Mn3Sn (No. 223) | DFT-LDA (remark: not the ground state) | net spin moment: 0.65 μB/atom
MoTe2 (P-6m2), at 2 GPa | r2SCAN+rVV10 | lowest photon energy hν with α ≥ 10 μm⁻¹: 1.417 eV | 589 nm reflectivity: 43.35 % | 589 nm extinction coefficient: 1.677 | n at 193 nm: 1.389 | 193 nm extinction coefficient: 1.771 [expt.: MoTe2 (2H, P63/mmc) at ambient pressure: refractive index = 3.3 (at 1550 nm, along c, spectroscopic ellipsometry)]
Ag5Li3 (No. 123), (110) biaxial strain, ε = +0.5% | GGA-PBEsol | average volume per atom: 17.0 Å3/atom
SbAlO3 (No. 8) | RPA@r2SCAN | formation energy: -2.30 eV per atom
α-krypton(II) fluoride, under an applied pressure of 4 GPa | DFT-LDA (remark: without LO-TO splitting) | highest phonon wavenumber at q = 0 (without LO–TO splitting): 524 1/cm
Li4Cl2IBr (No. 82) | HSE | calculated lowest direct bandgap: 5.839 eV
Ba4Mg3Al (P4/mmm) | AM05 | density of states within about 0.2 eV of the Fermi energy: 0.821 states/eV per atom
Zr3AlO (No. 63), (001) biaxial strain, ε = +0.5% | r²SCAN | average volume per atom: 17.4 Å3/atom
TaAg8 (No. 139), (001) biaxial strain, ε = -1.6% | HSE | calculated VBM–CBM gap: 0.00 eV
Ni2In-type Mn2Sn, spin-polarized, FM | r2SCAN-L | calculated VBM–CBM gap: 0.00 eV
IrZn2Ge (No. 194) | r²SCAN | average volume per atom: 15.5 Å3/atom
Ti3Ru (No. 225), under an applied pressure of 2.5 GPa | r²SCAN | net spin moment: 0.71 μB/atom
Ni7Ge2Si2 (No. 156), under an applied pressure of 9 GPa | rSCAN | density of states within about 0.4 eV of the Fermi energy: 0.470 states/eV per atom
Cd6HgS7 (No. 160) | r²SCAN | hole conductivity effective mass (directional harmonic mean): 0.367 m0
Pb4MgS3Se2 (No. 107), under +4.5% shear between [100] and [001] | r2SCAN+rVV10 (remark: doubtful: the cells may differ in a second way, such as a distortion that only some of them made, so their differences needn't come from the stated change) | calculated VBM–CBM gap: 0.88 eV
C10H8N2S2 (No. 14), under an applied pressure of 1 GPa | LC-ωPBE | calculated VBM–CBM gap: 8.38 eV
LaGaB2O6 (R-3) | GGA-PBEsol | C33: 173.5 GPa | C44: 47.26 GPa | Poisson's ratio νH in the Hill approximation: 0.348 | polycrystalline longitudinal elastic wave velocity vl: 6.756 km s⁻¹ | aggregate shear-wave velocity VS: 3.260 km s⁻¹ | ΘD (elastic): 491.6 K
Mg3STe2 (Imm2) | N12-SX | calculated VBM–CBM gap: 3.07 eV
Cd2Zr3O8 (No. 12), (010) biaxial strain, ε = +1% | PET-MAD-S 1.6 (machine-learned potential) | strain energy per atom: 1.833 meV/atom | half-trace of the in-plane stress tensor (compression negative): 2.100 GPa
TiGe2 (I4/mmm) | r²SCAN | formation energy: -0.21 eV per atom
In3AlSb4 (P2/m) | GGA-PBEsol | average volume per atom: 26.5 Å3/atom
CuZnGaSe3 (Cc) | r²SCAN | average volume per atom: 22.2 Å3/atom
BaSr2Zn4 (No. 71) | PET-OMat-S (machine-learned potential) | incompressibility: 25 GPa
Mo2Ge (No. 162) | r²SCAN | average volume per atom: 18.6 Å3/atom
Sr2NiI (No. 11), lattice fixed to that of Sr2PtI | GGA-PBEsol | nearest-neighbor distance averaged over all atoms: 2.960 Å | mean Ni-site bond distance (CN = 9): 3.017 Å
CoAgAl2 (No. 225), under an applied pressure of 5 GPa | SCAN | calculated VBM–CBM gap: 0.00 eV
RuNiCu (No. 44) | optB88-vdW | density of states within about 0.2 eV of the Fermi energy: 1.574 states/eV per atom | mean Fermi velocity ⟨vF⟩: 1.981 10⁵ m/s
In5AuSb6 (No. 21) | GGA-PBEsol | formation energy: -0.01 eV per atom
V5Si (Cmmm), -1% biaxial strain in the (001) plane | GGA-PBEsol | average volume per atom: 12.7 Å3/atom
AgHg2InSe2S2 (Cm) | PET-OMat-S (machine-learned potential) | incompressibility: 46 GPa
Cu2ZnSi2 (No. 12), (001) biaxial strain, ε = +1% | r²SCAN | average volume per atom: 14.7 Å3/atom
Ag4Zn2SnSiO8 (No. 1) | TM | calculated VBM–CBM gap: 0.17 eV